BEEF-vdW gives the (101) surface of La6Sn3O2 in I4/mmm (9.5 Å thin film) a work function of 2.55 eV. HSE06 predicts that the (100) surface of CuGaAl in P4/nmm (4.1 Å thin film) (remark: doubtful) has a work function of 4.48 eV. HISS gives a thin film exposing the (001) face of Fe3Co4 (approximately 10 Å thick, {100} in cubic notation, with nickel replacing the outermost cobalt) (remark: doubtful: the cells may be in different spin or electronic states, so their differences needn't come from the stated change) a work function of 3.62 eV. PBEsol predicts that Zr on the Sc site (ZrSc) in a sheet of ScInS3 (sublattice concentration 1/4) (remark: doubtful) has a work function of 4.85 eV. HISS gives a neutral Al-on-Mg antisite (AlMg) in a sheet of Mg2Al2S2Se3 (36-atom supercell) (remark: doubtful) a work function of 2.71 eV. r2SCAN+SOC gives the (10-11) surface of YSi2 in P6/mmm (15.7 Å film) a work function of 4.07 eV. When YSi2 (phase not stated) is measured, the work function is 3 eV. r2SCAN+rVV10 gives the (0001) surface of Pt7Pd2 in P-31m (13.5 Å thin film) a work function of 5.84 eV. rev-vdW-DF2 gives a (110) film of MgYPt2 (about 7 Å thick, with Al for the outermost Mg) (remark: doubtful) a work function of 3.96 eV. r²SCAN gives the (110) surface of AgZn4 in I4/m (13.0 Å film) a work function of 4.24 eV. mTASK predicts that a (100) film of Y2HfGa2 (about 14 Å thick (on the ordered crystal's own axes), with Pb for the outermost Ga) has a work function of 2.91 eV. HISS predicts that a thin film exposing the (110) face of NbRh2Al (thickness: approx. 8 Å) has a work function of 4.57 eV. HSE06 predicts that the (10-10) surface of Sc6MoAs2 in P-62m (18.8 Å thin film) has a work function of 2.63 eV. HSE06 predicts that the (10-10) surface of Y6GaAs2 in P-62m (20.3 Å film) has a work function of 2.86 eV. r²SCAN gives the (110) surface of ZrMnRh2 in Fm-3m (6.6 Å thin film) a work function of 4.36 eV. r²SCAN predicts that the (010) surface of δ-platinum dibismuthide (10.2 Å thin film) has a work function of 4.23 eV. BEEF-vdW gives a sheet of TaMoSe4 in Cm (2 layers) (remark: doubtful) a work function of 5.51 eV. optB88-vdW predicts that the (010) surface of PtNi2 in Cmcm (11.0 Å thin film) has a work function of 5.18 eV. rSCAN predicts that the (11-20) surface of Y2Ga2Se in R-3m (6.1 Å thin film) has a work function of 3.82 eV. PBEsol gives the (110) surface of TiFe2Rh in F-43m (6.2 Å thin film) (remark: doubtful) a work function of 4.66 eV. r2SCAN+D3(BJ) predicts that a 2D slab of 2H-tantalum disulphide in P6_3/mmc (thickness of 3 layers) has a work function of 6.08 eV. Experiment gives TaS2 (P63/mmc) a work function of 5.6 eV. r²SCAN gives a thin film exposing the (010) face of copper germanium telluride (Cu2GeTe3) (thickness: approx. 13 Å) a work function of 4.65 eV. r²SCAN gives the (100) surface of FeCoPt in Imm2 (5.3 Å thin film) a work function of 4.51 eV. HSE06 predicts that the (110) surface of Ag2In3 in C2/m (9.0 Å thin film) (remark: doubtful) has a work function of 3.90 eV. LDA gives the (100) surface of Pd5Ni2 in I4/mmm (4.0 Å thin film) a work function of 4.87 eV.